crystal & symmetry & experimental value & theory & shear modulus [GPa] & Young's modulus [GPa] \\
\hline
SrPt$_2$ & Fd$\bar{3}$m & - & r2SCAN & 55 & 145 \\
wurtz-stannite Cu$_2$MgSiSe$_4$ & - & - & r2SCAN & 26 & 68 \\
CaPb(BO$_3$)$_2$ & R$\bar{3}$ & - & r2SCAN & 54 & 139 \\
Ni$_6$Cd$_2$CN & P4/mmm & - & r2SCAN & 69 & 187 \\
Ti$_3$Sn$_7$O$_{20}$ & Cmmm & - & r2SCAN & 103 & 267 \\
CaYIr4 & F-43m & - & r2SCAN & 77 & 204 \\
CaAl$_2$ & Imma & CaAl2 (Fd-3m): Young's modulus = 85.5 GPa (nanoindentation) & r2SCAN & 37 & 92 \\
Pb$_2$SiSe$_4$ & P2$_1$/c & - & r2SCAN & 9 & 22 \\
SrCa4O5 & R-3m & - & r2SCAN+rVV10 & 78 & 190 \\
La$_3$Rh$_7$As$_4$ & C2/m & - & r2SCAN & 60 & 158 \\
B2 MgAu & Pm$\bar{3}$m & - & r2SCAN & 33 & 89 \\
Mn$_{14}$FeGa & Cmmm & - & r2SCAN & 54 & 135 \\
YPd$_3$Ga$_2$ & P6$_3$/mmc & - & r2SCAN & 48 & 129 \\
Fe6Ga2B & Fm-3m & - & r2SCAN & 30 & 83 \\
Nb2B3 & Cmcm & - & r2SCAN+rVV10 & 225 & 537 \\
Sc$_3$Se & Cmcm & - & r2SCAN+rVV10 & 50 & 122 \\
ZnAlON & Pca2$_1$ & - & r2SCAN+rVV10 & 81 & 211 \\
Cs$_4$BaCl$_6$ & R$\bar{3}$c & - & r2SCAN & 6 & 17 \\
Hg$_5$SeS$_4$ & R3m & - & r2SCAN & 14 & 39 \\
CuNbO$_3$ & C2/m & - & PBEsol & 21 & 55 \\
Cd2Si2AsP3 & C2 & - & r2SCAN+rVV10 & 40 & 103 \\
MgIn$_3$ & Pm$\bar{3}$m & - & r2SCAN+rVV10 & 12.3 & 34 \\
kesterite ZnAg$_{2}$GeS$_{4}$ & I$\bar{4}$, tetragonal & - & r2SCAN & 19 & 51 \\
MnZrO$_3$ & R$\bar{3}$ & - & r2SCAN+U & 56 & 150 \\
Ca$_3$Ga$_3$N$_5$ & P$\bar{1}$ & - & r2SCAN+rVV10 & 53 & 137 \\
HgCd$_3$Se$_4$ & Pmn2$_1$ & - & r2SCAN+rVV10 & 14 & 37 \\
Fe7Ge3 & R-3m & - & r2SCAN+rVV10 & 28 & 79 \\
HfZr$_2$Mn$_8$Al & P3m1 & - & r2SCAN & 71 & 164 \\
Nb$_4$WSi$_3$ & I4/mcm & - & r2SCAN & 120 & 305 \\
Zr6Sn2O & P4/mnc & - & r2SCAN & 26 & 72 \\
B2 GdAl & - & - & r2SCAN & 36 & 90 \\
HfSi & Cmcm & - & r2SCAN & 102 & 254 \\